Computed values

1. Ag2SbOF5 [Imm2]: WC electron band mass 0.55 m0
2. Mn2Pt3Ni2 [R3m]: MACE-MPA-0 (machine-learned potential) single-crystal elastic constant C44 67.35 GPa, Poisson's ratio (Hill) 0.332, longitudinal sound speed in the polycrystalline material 4.417 km/s, transverse sound velocity vt of the polycrystalline aggregate 2.216 km/s, elastic Debye temperature θD 306.7 K
3. NbTiN2 [R-3m]: optPBE-vdW calculated band gap 0.0 eV
4. CdLi4N2 [C2/m], ε_biax = -1.2% in the (0001) plane: r2SCAN+D4 (remark: doubtful) k (589 nm) 0.251
5. W5Al [C2/m]: HSE06 electronic density of states near the Fermi level (within about 0.2 eV) 0.422 states/eV per atom, isotropic shear modulus μ (Hill approximation) 138.9 GPa, Young's modulus (Voigt–Reuss–Hill average) 357.1 GPa, Poisson's ratio (Hill) 0.285, longitudinal sound speed in the polycrystalline material 5.255 km/s, transverse sound velocity vt of the polycrystalline aggregate 2.880 km/s
6. CrNa3H6 [C2/m], ε_biax = -1% in the (001) plane: LDA electron band mass 0.91 m0
7. RuPt6Ni [P4/mmm]: LDA E_form 0.0 eV atom⁻¹
8. GaSbO4 [Pnc2]: PET-OMat-S (machine-learned potential) isotropic shear modulus μ (Hill approximation) 91.63 GPa, Young's modulus (Voigt–Reuss–Hill average) 234.7 GPa, Poisson's ratio (Hill) 0.281, longitudinal sound speed in the polycrystalline material 6.854 km/s, transverse sound velocity vt of the polycrystalline aggregate 3.785 km/s, elastic Debye temperature θD 563.7 K
9. VGe2 [P6222]: r2SCAN V/N 14 Å^3/atom
10. Pd2CoMgB [P4/mmm]: PBEsol E_form -0.3 eV atom⁻¹
11. Ni2SSe2 [R-3m]: r2SCAN calculated band gap 0.0 eV
12. hexagonal WC [P-6m2], +2.4% uniaxial strain along [1-100]: r2SCAN+SOC V/N 11 Å^3/atom [experimental value: unstrained WC (P-6m2): volume 10.38 Å³/atom (300 K, diffraction)]
13. AgNi4La [F-43m]: r2SCAN V/N 15 Å^3/atom
14. RhGe [Pnma], +0.75% shear strain between [010] and [001]: PET-MAD-S 1.6 (machine-learned potential) ΔE vs. the undeformed cell 0.148 meV/atom, shear component of the stress tensor 0.452 GPa
15. Pb2HfSnO6 [Fm-3m]: MS1 (remark: doubtful) hole conductivity effective mass (directional harmonic mean) 0.806 m0
16. ZnTiN2 [I41/amd]: HSE06 E_form -0.8 eV atom⁻¹
17. Sc4PSeS2 [P2/m]: PET-OMat-S (machine-learned potential) wavenumber of the lowest-lying optical phonon at the Brillouin zone centre (negative if imaginary) 111.7 cm^-1
18. Cr2Ti2HfN5 [R3m]: r2SCAN+rVV10 electronic density of states near the Fermi level (within about 0.2 eV) 0.260 states/eV per atom, spin polarization near EF -13.24 %, maximum atom-resolved spin moment 2.514 Bohr magnetons
19. In2O2ClBr [Pmm2], in the Tl2O2ClBr lattice: HSE06+D3 electron band mass 0.33 m0
20. Ge3SiC2 [Cm], pressurized to 5 GPa: r2SCAN-L calculated band gap 0.0 eV
21. Co2Ta [Fd-3m], ε_biax = +1.5% in the (001) plane: HISS calculated band gap 0.0 eV
22. CrB-type MnB, ε_biax = +1.6% in the (010) plane: r2SCAN total magnetic moment per atom 1.0 μ_B/atom [experimental value: unstrained MnB (Cmcm): saturation moment per atom 0.77 μB (10 K, vibrating-sample magnetometry)]
23. CoRh [Pnma]: PBEsol longitudinal sound speed in the polycrystalline material 5.899 km/s, transverse sound velocity vt of the polycrystalline aggregate 3.168 km/s, elastic Debye temperature θD 458.6 K
24. In8Al2P8BiSb [Pm], ε_biax = +2% in the (010) plane: vdW-DF2 V/N 30 Å^3/atom
25. Rb2TeO2F4 [I4/m]: HSE06 bulk modulus 12 GPa
26. CrRaS2 [P4/nmm], antiferromagnetic order between adjacent (110) planes: r2SCAN maximum atom-resolved spin moment 3.369 Bohr magnetons, energy referenced to the state obtained from a ferromagnetic (FM) initial guess 96.93 meV per Cr atom
27. ZnCdMg2Te4 [Cm]: HSE06 calculated min. direct gap 2.290 eV, hole conductivity effective mass (directional harmonic mean) 0.402 m0
28. CoPtPd2Si5 [P3m1], -3% uniaxial strain along [0001]: PBEsol electronic density of states near the Fermi level (within about 0.2 eV) 0.433 states/eV per atom, ΔE vs. the undeformed cell 3.688 meV/atom, longitudinal stress in uniaxial tension (+) or compression (−) -2.223 GPa
29. Al4CuTi2 [R-3m]: SevenNet-0 (machine-learned potential) (remark: doubtful: it relaxed to a cell whose proportions differ from the given one's by over 8%) wavenumber of the lowest-lying optical phonon at the Brillouin zone centre (negative if imaginary) 70.38 cm^-1
30. Al3Cu5Ir4 [P3m1]: r2SCAN calculated band gap 0.0 eV
31. Ni2YbAs2 [I4/mmm], +2% biaxial (100) strain at constant perpendicular cell length: MS-B86bl electronic density of states near the Fermi level (within about 0.2 eV) 0.483 states/eV per atom, ΔE vs. the undeformed cell 9.012 meV/atom, ⟨σ∥⟩ (tension positive) 4.476 GPa
32. Sn2As2Te5 [P-3m1]: LDA (remark: doubtful: the gap is so narrow that the bands may be inverted) electron band mass 0.05 m0